Computed values

* Cd4SSeTe2 (P3m1): WC volume 30.2 Å³/atom
* VMn (Pm-3m): GGA-PBEsol volume 11.4 Å³/atom; vs expt.: volume 12.19 Å³/atom (diffraction)